zinc-blende CuCl (F-43m), -1.5% biaxial strain in the (110) plane
functional: CHGNet 0.3.0+D3(BJ) (machine-learned potential)
remark: without LO-TO splitting
top zone-centre optical mode: 185 1/cm
observed: unstrained CuCl (F-43m): highest zone-centre phonon = 173 cm⁻¹ (single crystal, 80 K, Raman)

β-molybdenum disilicide (P6_422, #181)
functional: PET-OMat-S+D3(BJ) (machine-learned potential)
remark: without LO-TO splitting
top zone-centre optical mode: 433 1/cm
observed: MoSi2 (I4/mmm): highest zone-centre phonon = 440 cm⁻¹ (Raman scattering)